Simulation summary

Task: estimate the DFT-PBEsol result for orthorhombic Pb2Fe (space group No. 69).
Answer: bulk modulus 68 GPa

Task: estimate the MACE-MPA-0 (machine-learned potential) result for orthorhombic ZrLi2GeN2O2 (space group No. 25).
Answer: formation energy -1.50 eV per atom

Task: estimate the DFT-r2SCAN result for Cd3HgSeTe3 (space group R3m).
Answer: lowest optical phonon at the zone centre (negative if imaginary) 19.58 cm⁻¹

Task: estimate the r²SCAN+D3(BJ) result for hexagonal MgI2 (space group No. 186).
Answer: lowest optical phonon at the zone centre (negative if imaginary) 17.05 cm⁻¹, mean lattice thermal conductivity at 300 K 2.632 W/(m K), lattice thermal conductivity across the c axis at 300 K 3.713 W/(m K) and mean lattice thermal conductivity at 300 K with a single isotope of each element 2.634 W/(m K)

Q: What does DFT-HSE06 give for orthorhombic NiYGe2 (space group No. 38)?
A: The theoretical band gap is 0.00 eV.

As measured, TiMgO3 (R-3) has a formation enthalpy of -1570 kJ/mol (298 K, Kubaschewski's thermochemical tables).
Task: estimate the MACE-MPA-0+D3(BJ) (machine-learned potential) result for orthorhombic TiMgO3 (space group No. 63).
Answer: formation energy -3.05 eV per atom

Q: What does HISS give for trigonal As3GaN4 (space group No. 156)?
A: The density of states within about 0.2 eV of the Fermi level is 0.088 states/eV per atom.

Task: estimate the MACE-MPA-0 (machine-learned potential) result for YPt2Ag3 (space group Imm2).
Answer: bulk modulus 117 GPa

Q: What does DFT-HSE06 give for monoclinic Zn2Cd3STe4 (space group No. 8)?
A: The theoretical smallest direct gap is 1.604 eV.

Task: estimate the MACE-MPA-0 (machine-learned potential) result for tetragonal Nb2SrSi2C (space group No. 123).
Answer: shear modulus (Hill average) 57.17 GPa, Young's modulus (Hill average) 147.9 GPa, elastic constant C11 244.2 GPa, elastic constant C12 87.34 GPa, elastic constant C13 65.76 GPa and elastic constant C33 170.1 GPa

Q: What does DFT-PBEsol give for PdCoSi2 (space group P21)?
A: The density of states within about 0.2 eV of the Fermi level is 0.427 states/eV per atom, the shear modulus (Hill average) is 66.18 GPa, the Young's modulus (Hill average) is 179.6 GPa, the Poisson's ratio (Hill average) is 0.357, the longitudinal speed of sound in a polycrystal is 6.272 km/s and the transverse speed of sound in a polycrystal is 2.960 km/s.

Task: estimate the DFT-r2SCAN result for rhombohedral Hg2Cd2MgTe5 (space group No. 160).
Answer: lattice constant a 4.635 Å, lattice constant c 56.52 Å, density 6.103 g/cm³ and mean distance to the nearest neighbour 2.829 Å

Task: estimate the DFT (LDA) result for tetragonal CuPt2Nb (space group No. 123) (remark: doubtful: it includes the strain energy of another functional's geometry).
Answer: formation energy -0.27 eV per atom

Task: estimate the DFT-HSE06 result for K3AgBr3I (space group Cm).
Answer: electron effective mass 0.38 electron masses

Task: estimate the DFT-r2SCAN result for FeRhCoSi (space group F-43m) (-1% uniaxial strain along [001]).
Answer: density of states within about 0.2 eV of the Fermi level 0.632 states/eV per atom, mean Fermi velocity 3.623 10⁵ m/s, spin polarisation near the Fermi level -50.99 %, largest spin moment on one atom 3.259 μB, energy relative to the unstrained cell 0.459 meV/atom and uniaxial stress, positive in tension -1.372 GPa

Q: What does WC give for tetragonal ZnAgSc2 (space group No. 123)?
A: The density of states within about 0.2 eV of the Fermi level is 0.866 states/eV per atom and the mean Fermi velocity is 2.595 10⁵ m/s.

Q: What does DFT-HSE06 give for tetragonal CuZr2Hf (space group No. 123) (biaxially strained by +1.6% in the (001) plane)?
A: The volume is 20.5 Å³ per atom.

Task: estimate the DFT-HSE06 result for cubic Hf3MgC4 (space group No. 221) (remark: without LO-TO splitting).
Answer: highest zone-center phonon 567 cm⁻¹

Task: estimate the DFT-r2SCAN result for Cs2ZnSn (space group Cmcm).
Answer: volume 44.1 Å³ per atom

Task: estimate the DFT-HSE06 result for tetragonal Al2In2P3As (space group No. 115) (lattice fixed to that of In2Ga2P3As).
Answer: lowest optical phonon at the zone centre (negative if imaginary) 55.58 cm⁻¹

Q: What does DFT-r2SCAN give for tetragonal SnPdNi (space group No. 139)?
A: The density of states within about 0.2 eV of the Fermi level is 0.637 states/eV per atom.

Q: What does AM05 give for monoclinic Sn2LiI5 (space group No. 5) (ε_[100] = +1%, uniaxial)?
A: The volume is 40.2 Å³ per atom.

Task: estimate the r²SCAN+D3(BJ) result for BSeCl (space group Amm2) (+2% uniaxial strain along [010], other dimensions held).
Answer: energy relative to the unstrained cell 0.421 meV/atom and uniaxial stress, positive in tension 0.266 GPa

Task: estimate the r²SCAN+D3(BJ) result for NbMoSe3Te (space group P3m1) (-3% biaxial strain in the (0001) plane).
Answer: lattice constant a 3.337 Å, lattice constant c 13.30 Å, density 7.164 g/cm³, mean distance to the nearest neighbour 2.575 Å, shortest distance from Mo to its first shell of neighbours 2.519 Å and longest distance from Mo to its first shell of neighbours 2.699 Å